* PdRb2C2 (P-3m1), +1.5% biaxial strain in the (0001) plane: PBE cell length a 5.538 Å, lattice parameter c 5.290 Å, crystal density 3.562 g/cm³, mean nearest-neighbour (NN) spacing 2.208 Å, minimum first-shell coordination distance d_min of C 1.274 Å, longest C bond length in the first coordination shell 1.274 Å [lab value: unstrained PdRb2C2 (P-3m1): a = 5.36 Å (295 K, synchrotron powder diffraction)]
* PbCaSn2O6 (P4/mmm), at 16 GPa: PBE cell length a 3.976 Å, lattice parameter c 7.955 Å, crystal density 7.667 g/cm³, mean nearest-neighbour (NN) spacing 2.144 Å, minimum first-shell coordination distance d_min of Sn 1.971 Å, longest Sn bond length in the first coordination shell 2.006 Å
* ordered Ge0.25Si0.75O2 (Cmmm): PBEsol cell length a 5.987 Å, b-axis length 6.033 Å, lattice parameter c 5.474 Å, crystal density 4.785 g/cm³, mean nearest-neighbour (NN) spacing 1.783 Å
* TiSi2O6 (C2), +2% uniaxial strain along [010]: r²SCAN cell length a 9.296 Å, b-axis length 5.011 Å, lattice parameter c 5.647 Å, crystal density 2.525 g/cm³, mean nearest-neighbour (NN) spacing 1.641 Å, minimum first-shell coordination distance d_min of Ti 1.808 Å
* Mn2MgS4 (Fd-3m): LDA cell length a 9.750 Å, crystal density 3.761 g/cm³, mean nearest-neighbour (NN) spacing 2.309 Å, minimum first-shell coordination distance d_min of Mg 2.368 Å, longest Mg bond length in the first coordination shell 2.368 Å
* Al2GaInSc8N12 (P-1), -4.5% biaxial strain in the (001) plane: PBE cell length a 6.033 Å, b-axis length 6.034 Å, lattice parameter c 8.331 Å, crystal density 5.191 g/cm³, mean nearest-neighbour (NN) spacing 2.135 Å, minimum first-shell coordination distance d_min of Ga 2.112 Å
* LaSc3N4 (Cmmm), Cmmm order: PBE cell length a 6.733 Å, b-axis length 9.488 Å, lattice parameter c 3.336 Å, crystal density 5.139 g/cm³, mean nearest-neighbour (NN) spacing 2.320 Å
* Ti2Ta2VZrC6 (P3m1), -1% biaxial strain in the (0001) plane: PBEsol cell length a 3.076 Å, lattice parameter c 15.23 Å, crystal density 8.942 g/cm³, mean nearest-neighbour (NN) spacing 2.164 Å, minimum first-shell coordination distance d_min of Ti 2.141 Å, longest Ti bond length in the first coordination shell 2.184 Å